Simulation summary

In experiments on HfO2 (phase not stated), the band gap is 5.68 eV.
Task: estimate the GW (G₀W₀@PBE) result for rutile HfO2.
Answer: computed energy band gap 5.82 eV

Task: estimate the PBEsol result for WV3C4 (P-3m1) (on the lattice of WV3N4).
Answer: mean density of states in a window of roughly ±0.2 eV centred on EF 0.826 states/eV per atom

Task: estimate the PBEsol result for cubic perovskite HgCsF3 (Pm-3m) (+2.4% (001) biaxial strain).
Answer: static k value 18.9

Task: estimate the HSE06 result for the hafnium zirconium tin oxide HfZrSnO6 (P3m1).
Answer: computed lowest direct band-gap energy E_dir 4.459 eV

Q: What does RPBE give for intermetallic LaCu4Al8 (I4/mmm) (remark: doubtful: it includes the strain energy of another functional's geometry)?
A: The heat of formation is -0.29 eV atom⁻¹.

In the lab, BiTaO4 (Pnna) shows a volume of 13.72 Å³/atom (diffraction).
Task: estimate the r²SCAN result for the bismuth tantalum oxide BiTaO4 (Cmmm).
Answer: average volume per atom 14.2 Å^3/atom

Q: What does rSCAN give for BeLu2P2S (P-6m2) (remark: doubtful: it includes the strain energy of another functional's geometry)?
A: The heat of formation is -1.21 eV atom⁻¹.

Q: What does PET-OMAD-S (machine-learned potential) give for Cd2RbAsSe (I-4m2)?
A: The heat of formation is -0.40 eV atom⁻¹.